First-principles data

| crystal | symmetry | case | expt. | theory | remark | result |
|---|---|---|---|---|---|---|
| MgZn2O3 | Cm | - | - | DFT (PBE) | doubtful: it includes the strain energy of another functional's geometry | energy relative to the Imm2 order 0.761 meV/atom |
| Si2CGe | P3m1 | (0001)-plane biaxial strain: +3% | - | DFT (LDA) | - | theoretical band gap 0.00 eV |
| Ti4Cu5Ni | P4/mmm | cell parameters taken from Ti4Co5Ni | - | DFT (PBE) | - | theoretical band gap 0.00 eV |
| Zn3PbSSe2Te | Pm | - | - | DFT (PBE) | - | volume 27.6 Å³ per atom |
| ScGe2SbTe5 | P3m1 | - | - | DFT (LDA) | - | hole mass (harmonic mean over directions) 0.137 m_e |
| c-BN | - | - | band gap 6.4 eV (cubic) | GW (G₀W₀@PBE) | - | theoretical band gap 6.07 eV |
| Cs2NaAlCl6 | Fm-3m | -3% biaxial strain in the (001) plane | - | PBE+D3(BJ) | doubtful | hole mass (harmonic mean over directions) 1.486 m_e |
| Mg6ZnO7 | R-3m | +0.5% biaxial strain in the (11-20) plane | - | PET-OMAD-S+D3(BJ) (machine-learned potential) | - | volume 9.3 Å³ per atom |
| Sc4YAlN6 | C2/m | - | - | DFT (r2SCAN) | - | hole mass (harmonic mean over directions) 0.393 m_e |
| TiMoN2 | P-3m1 | at 15 GPa | - | MACE-MPA-0 (machine-learned potential) | without LO-TO splitting | highest zone-center phonon frequency 595 cm⁻¹ |
| NiCoC2O6 | R-3 | - | - | DFT (LDA) | - | volume 8.5 Å³ per atom |
| NaBaHfBiO6 | F-43m | - | - | CHGNet 0.3.0 (machine-learned potential) | - | volume 14.8 Å³ per atom |
| InAlSb2 | Cm | +2% uniaxial strain along [010] | - | DFT (PBEsol) | - | lattice constant a 21.77 Å; lattice constant b 4.171 Å; lattice constant c 7.054 Å; density 6.304 g/cm³; mean distance to the nearest neighbour 2.883 Å; shortest distance from Sb to its first shell of neighbours 2.825 Å |
| YIn2 | P4/nmm | - | - | DFT (PBEsol) | - | density of states within about 0.4 eV of the Fermi level 0.580 states/eV per atom |
| ordered Sn0.25Ge0.375Si0.375 | Cm | -0.8% uniaxial deformation along [001] | - | GFN1-xTB (tight binding) | - | energy relative to the unstrained cell 0.344 meV/atom; uniaxial stress, positive in tension -0.540 GPa |
| ZrNiSi2 | P4/mmm | - | - | WC | - | volume 14.2 Å³ per atom |
| KLi2F3 | Immm | at 4.5 GPa | - | r²SCAN+D3(BJ) | doubtful | hole mass (harmonic mean over directions) 3.027 m_e |
| RbK2Fe3F9 | P6_3/mmc | - | - | PBE+U | - | volume 15.4 Å³ per atom |
| ScYO3 | R-3 | - | - | SevenNet-0 (machine-learned potential) | - | formation energy -3.55 eV per atom |
| ordered Ta0.5Nb0.5N | P-6m2 | - | - | PET-MAD-S 1.6 (machine-learned potential) | - | elastic constant C44 212.0 GPa |
| HfO2 | C2/m | +0.8% biaxial strain in the (100) plane | - | DFT (r2SCAN) | doubtful | hole mass (harmonic mean over directions) 4.967 m_e |
| BaCa3 | Fm-3m | - | - | DFT (PBEsol) | - | density 2.427 g/cm³; mean distance to the nearest neighbour 3.854 Å; lattice constant a 8.900 Å; mean distance from the Ca site to its 8 nearest neighbours 3.854 Å |
| Nb2W2S7Se | Pm | -2.4% uniaxial strain along [100] | - | PBE+D3(BJ) | - | theoretical band gap 0.00 eV |
| HfNbAlC | P-6m2 | - | - | SevenNet-l3i5 (machine-learned potential) | - | volume 15.8 Å³ per atom |
| YMnBi2 | I4/mmm | - | - | DFT (PBE) | - | lattice constant a 4.439 Å; lattice constant c 21.19 Å; density 8.939 g/cm³; mean distance to the nearest neighbour 3.040 Å; shortest distance from Mn to its first shell of neighbours 2.884 Å; longest distance from Mn to its first shell of neighbours 3.494 Å |
| α-Ta2C | P-3m1 | - | volume 13.77 Å³/atom (293 K, diffraction) | DFT (PBEsol) | - | volume 13.6 Å³ per atom |
| Na6GeO | P-6m2 | - | - | SevenNet-l3i5 (machine-learned potential) | - | formation energy -0.28 eV per atom |
| Ti2SiGeN4O2 | P1 | (001)-plane biaxial strain: +0.5% | - | DFT (PBEsol) | - | volume 14.9 Å³ per atom |
| ordered Ta0.5Nb0.5C | Imm2 | - | - | DFT (PBE) | doubtful: it includes the strain energy of another functional's geometry | energy relative to the P-6m2 order 0.654 meV/atom |
| Ta6CN2 | C2/m | (001) biaxial strain, ε∥ = +2.4%, ε⊥ = 0 | - | DFT (r2SCAN) | - | theoretical band gap 0.00 eV |
| SrPbSn2O6 | Pmm2 | - | - | DFT (PBE) | - | theoretical smallest direct gap 1.709 eV |
| Co4HfZrSi4 | P4/mmm | +1.2% uniaxial deformation along [110] | - | DFT (r2SCAN) | - | theoretical band gap 0.00 eV |